* Cu4Pd4Mn, film, in (110) orientation,, ~11 Å thick, indexed on the ordered crystal's axes, outermost Cu replaced by Zn: r²SCAN density of states within about 0.2 eV of the Fermi level 0.304 states/eV per atom, spin polarisation near the Fermi level -6.61 %, largest spin moment on one atom 4.073 μB
* strontium trisulfide in Aea2, (100) surface, film thickness 6.7 Å: rSCAN (remark: doubtful: it includes the strain energy of another functional's geometry) surface energy 0.32 J/m2
* BiNbO4 in C2/c, (010) surface, 11.2 Å film: HISS+SOC electron affinity 4.78 eV
* Zn3TiZr2 in P4/mmm, (101) surface, film thickness 6.1 Å: GGA-PBEsol surface energy 2.12 J/m2
* AlBaLiF6 in P312, (11-20) surface, film thickness 7.7 Å: SCAN+rVV10 (remark: doubtful: it includes the strain energy of another functional's geometry) surface energy 0.75 J/m2
* CoIrMo2 in P4/mmm, Ni atom occupying a Co lattice site, substituted fraction x = 1/8: BEEF-vdW (remark: doubtful: it includes the strain energy of another functional's geometry) substitution energy -0.07 eV
* Hf3Sb in P1, Sn atom occupying a Sb lattice site, substituted fraction x = 1/8: GGA-PBEsol density of states within about 0.4 eV of the Fermi level 0.726 states/eV per atom
* ordered ScTe0.5Se0.5 in P-6m2, (11-20) surface, film thickness 3.9 Å: GGA-PBEsol density of states within about 0.2 eV of the Fermi level 0.850 states/eV per atom
* Ir3FeLa2P4 in P-4m2, Ru atom occupying a Fe lattice site, substituted fraction x = 1/4: r²SCAN density of states within about 0.4 eV of the Fermi level 0.431 states/eV per atom
* Zn6AgPd2 in P-62m, (10-10) surface, film thickness 6.4 Å: GGA-PBEsol work function 4.64 eV
* In2GaAs3 in C2221, (110) surface, 11.3 Å film: HSE calculated band gap 1.28 eV
* trirutile nickel tantalate, (001) surface, film thickness 18.0 Å: GGA-PBEsol magnetic moment 0.22 μB/atom
* Sn3S2Se4, atomically thin sheet: HSE calculated band gap 1.56 eV
* BiLa7Sb2N2 in I4/mmm: GGA-PBEsol elastic constant C33 125.9 GPa, elastic constant C44 21.61 GPa, Poisson's ratio (Hill average) 0.299
* Pt2BaAsSb in P21/m, (010) surface, film thickness 9.3 Å: GGA-PBEsol (remark: doubtful: the cells may differ in a second way, such as a distortion that only some of them made, so their differences needn't come from the stated change) surface energy 0.77 J/m2
* Al5Ir in I4/mcm, neutral Al self-interstitial, 24-atom supercell, Ir-rich conditions: HSE (remark: doubtful: it includes the strain energy of another functional's geometry) formation energy 2.07 eV
* WYC2 in Pnma: BEEF-vdW density of states within about 0.4 eV of the Fermi level 0.330 states/eV per atom
* Al4Co5Nb in P4/mmm: r²SCAN density of states within about 0.4 eV of the Fermi level 0.418 states/eV per atom
* ordered ZnS0.5Se0.5 in Pm, neutral S monovacancy (site 2 of 4), 32-atom simulation cell, with respect to the elemental phases: PET-OMat-S+D3(BJ) (machine-learned potential) formation energy 3.76 eV
* ZnAg3Sr2 in Fmmm: r²SCAN density of states within about 0.4 eV of the Fermi level 0.495 states/eV per atom
* Hg3Tl2Se4 in C2/c: LDA calculated widest gap near the Fermi level 1.046 eV, calculated gap between filled and empty levels 1.046 eV [experiment: optical gap = 1.57 eV (at an unstated temperature)]
* GaPSe3Te in P1, Al atom occupying a Ga lattice site, substituted fraction x = 1/6: TM (remark: doubtful: it includes the strain energy of another functional's geometry) substitution energy -0.42 eV
* ZrMn2Ge2 in I4/mmm, (100) surface, film thickness 7.5 Å: GGA-PBEsol magnetic moment 0.81 μB/atom
* AgCuAl in I4mm, (100) surface, 6.3 Å film: r²SCAN mean distance to the nearest neighbour 2.536 Å, distance between the film's outermost nuclei 4.625 Å, shortest distance between two atoms 2.440 Å